Simulation summary

perovskite KTaO3 was studied in LDA, where its formation enthalpy equals -3.02 eV per atom. Measurements on it find a formation enthalpy of -1408 kJ/mol, or -2.919 eV/atom (perovskite, powder, calorimetry).
Cs3In2Bi2 in Immm, No. 71 was studied in r2SCAN+rVV10, where its formation enthalpy equals -0.46 eV per atom.
Hf6N5 in C2/m, No. 12 was studied in r2SCAN+rVV10, where its formation enthalpy equals -1.82 eV per atom.
Within r2SCAN+rVV10, Sc4BSe3 in R-3m is found to have a formation enthalpy of -1.48 eV per atom.
Mg2Pd3Au in P21/m, No. 11 was studied in r2SCAN, where its formation enthalpy equals -0.60 eV per atom.
CaPd2As in Pnma, No. 62 was studied in PBEsol, where its formation enthalpy equals -0.83 eV per atom.
Sc2N in R-3m, No. 166 was studied in r2SCAN, where its formation enthalpy equals -1.42 eV per atom.
Ba2UO5 in C2/c, No. 15 was studied in r2SCAN, where its formation enthalpy equals -3.37 eV per atom.
Within r2SCAN, Ba3SbN in Imma, No. 74 (without spin polarization) is found to have a formation enthalpy of -1.03 eV per atom.
Within r2SCAN+rVV10, Sr3CdO in P4/mmm, No. 123 is found to have a formation enthalpy of -1.32 eV per atom.
ErSeBr in Pmmn was studied in optB86b-vdW, where its formation enthalpy equals -1.90 eV per atom.
Fe4Pd in Fmmm was studied in r2SCAN, where its formation enthalpy equals 0.00 eV per atom.
Within PBEsol, La2Cu2In in P4/mbm, No. 127 is found to have a formation enthalpy of -0.32 eV per atom.
AlSbO4 in Cmmm, No. 65 was studied in HSE06, where its formation enthalpy equals -2.14 eV per atom.
Within r2SCAN, Nd2Be2SiO7 in P-421m is found to have a formation enthalpy of -3.38 eV per atom.
Within r2SCAN, Tb2Fe3Al in R-3m, No. 166 is found to have a formation enthalpy of -0.13 eV per atom.
Cu12SbO4(PO4)3 in P3m1 was studied in r2SCANh, where its formation enthalpy equals -1.15 eV per atom.
Within r2SCAN, GdCu4In in F-43m is found to have a formation enthalpy of -0.28 eV per atom.
LaScSi in I4/mmm (no spin) was studied in r2SCAN, where its formation enthalpy equals -0.68 eV per atom.
Within r2SCAN, Sc32PtSb31 in Im-3m (no spin) is found to have a formation enthalpy of -0.68 eV per atom.
Within r2SCANh, Cu2Mg28InAlO32 in Cmmm is found to have a formation enthalpy of -2.79 eV per atom.
Within r2SCAN, LiYSiO4 in P21/c, No. 14 is found to have a formation enthalpy of -3.27 eV per atom.
Within r2SCAN, BaGa2GeS6 in P1 is found to have a formation enthalpy of -1.10 eV per atom.
Within r2SCAN, TmFe4Si2 in P42/mnm, No. 136 (without spin polarization) is found to have a formation enthalpy of -0.12 eV per atom.